DFT results

1. PdCoSi in P-62m: vdW-DF (remark: doubtful: it includes the strain energy of another functional's geometry) formation energy per atom -0.22 eV atom⁻¹
2. HfTiN2 in Pmmn: PET-OMat-S (machine-learned potential) bulk modulus K 248 GPa
3. Bi4Sb2Te9 in C2/m: r²SCAN+D4 calculated minimum vertical band gap 0.308 eV
4. TaWS2Se2 in P3m1, +1.5% biaxial strain in the (0001) plane: rVV10 volume per atom 21.2 Å³/atom
5. VSe2, sheet, +1.6% biaxial strain in its plane: PBE (remark: not the ground state; doubtful) density of states N(E) averaged over approximately E_F ± 0.2 eV 0.483 states/eV per atom
6. Mn2PI in P3m1: LDA magnetic moment per atom 0.02 μB per atom
7. Fe3Pt2Pd3Ag4 in P2/m: PET-OMat-S (machine-learned potential) (remark: not the ground state) formation energy per atom 0.04 eV atom⁻¹
8. Zn3Sc2O6 in R3m: SevenNet-l3i5 (machine-learned potential) (remark: without LO-TO splitting) highest Γ-point phonon frequency 646 cm-1
9. C15b HfNi5: SevenNet-0 (machine-learned potential) volume per atom 12.3 Å³/atom
10. CsCl-type MgPd: AM05 (remark: doubtful) mean Fermi speed 6.483 10⁵ m/s
11. WReS3Te in P3m1: vdW-DF-cx density of states N(E) averaged over approximately E_F ± 0.2 eV 0.441 states/eV per atom, maximum spin magnetic moment on a single atom 0.000 Bohr magnetons
12. wüstite (ferrous oxide), started as I4/mmm: PBE volume per atom 10.0 Å³/atom; vs lab value: volume = 10.12 Å³/atom (298 K, diffraction)